Calculated properties

When Ba2La2NiTe2O12 (R-3) is calculated with r²SCAN, the unit-cell parameter a is 5.695 Å and the unit-cell edge length c is 27.68 Å. In experiments on it, a = 5.668 Å (12 K, powder neutron diffraction).

When the Br_S defect (site 2 of 5) in TaW3S5Te3 (Pm) (1 of 10 replaced) is calculated with r²SCAN+rVV10, the unit-cell parameter a is 5.751 Å, the unit-cell parameter b is 3.337 Å, the unit-cell edge length c is 13.52 Å, the average bond length at the dopant site (3 nearest neighbors) is 2.631 Å and the ΔV_atom/V_atom is 1.768 %.

We ran r²SCAN on LaPtAs (P6_3/mmc) and found that its unit-cell parameter a is 4.368 Å and its unit-cell edge length c is 8.198 Å.

We ran r²SCAN on rock-salt SrO (Fm-3m) and found that its unit-cell parameter a is 5.160 Å, its mass density is 5.010 g cm⁻³, its average nearest-neighbor distance ⟨dNN⟩ is 2.580 Å and its mean interatomic distance between strontium and its 6 nearest neighbouring atoms is 2.580 Å. As measured, it has a = 5.156 Å (cubic) and a density of 4.99 g/cm³ (rock salt, 300 K, X-ray density).

When the Sn_Al defect (site 1 of 2) in In5Al2P7 (P1) (1 of 4 replaced) is calculated with r²SCAN, the unit-cell parameter a is 4.150 Å, the unit-cell parameter b is 7.105 Å, the unit-cell edge length c is 12.31 Å, the average bond length at the dopant site (4 nearest neighbors) is 2.584 Å and the ΔV_atom/V_atom is 2.348 %.

We ran r²SCAN on the Co_Ni defect in CdNiC2O6 (R-3) (1 of 7 replaced) and found that its unit-cell parameter a is 4.763 Å, its unit-cell edge length c is 15.52 Å, its average bond length at the dopant site (6 nearest neighbors) is 2.086 Å and its ΔV_atom/V_atom is 0.278 %.

When the Ge_Sn defect in SnSb11 (P3m1) (1 of 4 replaced) is calculated with r²SCAN, the unit-cell parameter a is 4.299 Å, the unit-cell edge length c is 23.37 Å, the average bond length at the dopant site (6 nearest neighbors) is 3.067 Å and the ΔV_atom/V_atom is -0.465 %.

We ran r²SCAN+D3(BJ) on Ge substituting for Bi in demicheleite-(Cl) (BiSCl) (Pnma) (1 in 8) and found that its unit-cell parameter a is 7.816 Å, its unit-cell parameter b is 3.970 Å, its unit-cell edge length c is 9.888 Å, its average bond length at the dopant site (5 nearest neighbors) is 2.684 Å and its ΔV_atom/V_atom is -0.586 %.

We ran PBEsol on Cd substituting for Pd (site 4 of 5) in Mg3Pd12Ga (P4/mmm) (1 in 24) and found that its unit-cell parameter a is 3.904 Å, its unit-cell edge length c is 15.64 Å, its average bond length at the dopant site (12 nearest neighbors) is 2.809 Å and its ΔV_atom/V_atom is 0.908 %.

When the Ga_Al defect (next to 6 Al and 6 Cu) in NiCu2Al2 (R3m) (1 of 14 replaced) is calculated with r²SCAN, the unit-cell parameter a is 2.681 Å, the unit-cell edge length c is 30.29 Å, the average bond length at the dopant site (12 nearest neighbors) is 2.639 Å and the ΔV_atom/V_atom is 0.000 %.

When AuAg2SiSe4 (I-42m) is calculated with r²SCAN, the unit-cell parameter a is 5.835 Å, the unit-cell edge length c is 11.68 Å, the mass density is 6.318 g cm⁻³, the average nearest-neighbor distance ⟨dNN⟩ is 2.412 Å and the shortest interatomic contact is 2.289 Å.

When Au substituting for Zn (site 1 of 4) in Cd2Zn4S3Se3 (Pm) (1 in 8) is calculated with r²SCAN, the unit-cell parameter a is 7.063 Å, the unit-cell parameter b is 3.950 Å, the unit-cell edge length c is 9.975 Å, the average bond length at the dopant site (4 nearest neighbors) is 2.531 Å and the ΔV_atom/V_atom is 0.995 %.

When PdZnF4 (I-4) is calculated with PBEsol, the unit-cell parameter a is 6.516 Å and the unit-cell edge length c is 4.372 Å.

When Nb5Ni4P4 (P-1) is calculated with r²SCAN, the unit-cell parameter a is 3.511 Å, the unit-cell parameter b is 7.237 Å and the unit-cell edge length c is 7.237 Å.

When O substituting for N (next to 3 Ca and 3 Nb) in Ca4HfNb3N8 (R-3m) (6.25% O) is calculated with r²SCAN, the unit-cell parameter a is 6.405 Å, the unit-cell edge length c is 16.63 Å, the average bond length at the dopant site (6 nearest neighbors) is 2.358 Å and the ΔV_atom/V_atom is 0.106 %.

We ran r²SCAN on the Se_N defect (site 1 of 2) in Ti8N3O (C2/m) (1 of 9 replaced) and found that its unit-cell parameter a is 9.627 Å, its unit-cell parameter b is 6.035 Å, its unit-cell edge length c is 7.111 Å, its average bond length at the dopant site (6 nearest neighbors) is 2.363 Å and its ΔV_atom/V_atom is 3.708 %.

We ran r²SCAN on the Cu_Ti defect (15-fold site) in Ti5Ge3 (P6_3/mcm) (1 of 20 replaced) and found that its unit-cell parameter a is 7.529 Å, its unit-cell edge length c is 5.216 Å, its average bond length at the dopant site (15 nearest neighbors) is 3.037 Å and its ΔV_atom/V_atom is -0.445 %.

When Fe substituting for B in h-BN (P63/mmc) (1 in 24) is calculated with r²SCAN+rVV10, the unit-cell parameter a is 2.516 Å, the unit-cell edge length c is 6.631 Å, the average bond length at the dopant site (3 nearest neighbors) is 1.838 Å and the ΔV_atom/V_atom is 2.856 %.

When the S_Se defect (site 3 of 5) in ordered Hf0.4Zr0.6Se2 (P-1) (1 of 20 replaced) is calculated with r²SCAN+D3(BJ), the unit-cell parameter a is 3.770 Å, the unit-cell parameter b is 9.010 Å, the unit-cell edge length c is 11.70 Å, the average bond length at the dopant site (3 nearest neighbors) is 2.552 Å and the ΔV_atom/V_atom is -0.537 %.

We ran r²SCAN+D3(BJ) on ordered SnS1.2Se0.8 (P3m1) and found that its unit-cell parameter a is 3.726 Å and its unit-cell edge length c is 30.30 Å.

We ran r²SCAN on the Ir_Pt defect in L12 Fe3Pt (1 of 8 replaced) and found that its unit-cell parameter a is 3.743 Å, its average bond length at the dopant site (12 nearest neighbors) is 2.644 Å and its ΔV_atom/V_atom is -0.041 %.

We ran r²SCAN on Cd substituting for In (12-fold site) in HfCoIn5 (P4/mmm) (1 in 20) and found that its unit-cell parameter a is 4.465 Å, its unit-cell edge length c is 7.221 Å, its average bond length at the dopant site (12 nearest neighbors) is 3.113 Å and its ΔV_atom/V_atom is -0.596 %.

We ran r²SCAN on the Pt_Ga defect in TlSe-type In0.5Ga0.5Te (1 of 8 replaced) and found that its unit-cell parameter a is 8.388 Å, its unit-cell edge length c is 6.925 Å, its average bond length at the dopant site (4 nearest neighbors) is 2.620 Å and its ΔV_atom/V_atom is -1.564 %.

We ran r²SCAN on HgTl2F2 (I4/mmm) and found that its unit-cell parameter a is 4.203 Å and its unit-cell edge length c is 14.12 Å.

When Si substituting for Sb (site 3 of 5) in In3Ga3PSb5 (Pm) (10% Si) is calculated with r²SCAN, the unit-cell parameter a is 7.617 Å, the unit-cell parameter b is 4.329 Å, the unit-cell edge length c is 10.79 Å, the average bond length at the dopant site (4 nearest neighbors) is 2.554 Å and the ΔV_atom/V_atom is -2.331 %.

When Cl substituting for S (site 3 of 3) in Ba3Ti2S7 (I4/mmm) (1 in 14) is calculated with r²SCAN, the unit-cell parameter a is 4.812 Å, the unit-cell edge length c is 25.30 Å, the average bond length at the dopant site (2 nearest neighbors) is 2.551 Å and the ΔV_atom/V_atom is 0.514 %.

When the Ba_Sr defect in SrCa2Ga2 (I4/mmm) (1 of 5 replaced) is calculated with r²SCAN, the unit-cell parameter a is 4.931 Å, the unit-cell edge length c is 12.94 Å, the average bond length at the dopant site (16 nearest neighbors) is 3.907 Å and the ΔV_atom/V_atom is 1.194 %.

We ran r²SCAN on the As_S defect (site 2 of 2) in Cd3Zn3S2Se4 (Cm) (1 of 6 replaced) and found that its unit-cell parameter a is 15.29 Å, its unit-cell parameter b is 4.104 Å, its unit-cell edge length c is 9.835 Å, its average bond length at the dopant site (4 nearest neighbors) is 2.531 Å and its ΔV_atom/V_atom is 0.617 %.

We ran r²SCAN on the Bi_Si defect (3-fold site) in Ba2Si (P31m) (1 of 9 replaced) and found that its unit-cell parameter a is 8.824 Å, its unit-cell edge length c is 5.206 Å, its average bond length at the dopant site (3 nearest neighbors) is 3.443 Å and its ΔV_atom/V_atom is 2.115 %.

We ran PBEsol on Ga substituting for Al in FeAlGe (P4/nmm) (1 in 8) and found that its unit-cell parameter a is 3.919 Å, its unit-cell edge length c is 5.460 Å, its average bond length at the dopant site (10 nearest neighbors) is 2.658 Å and its ΔV_atom/V_atom is 0.073 %.

When the In_Mg defect (13-fold site) in Mg6PtGa2 (P31m) (1 of 36 replaced) is calculated with PBEsol, the unit-cell parameter a is 7.745 Å, the unit-cell edge length c is 3.296 Å, the average bond length at the dopant site (13 nearest neighbors) is 3.094 Å and the ΔV_atom/V_atom is 0.460 %.

We ran r²SCAN on Cd3Hg4ZnTe8 (Pm) and found that its unit-cell parameter a is 7.971 Å, its unit-cell parameter b is 4.606 Å and its unit-cell edge length c is 15.26 Å.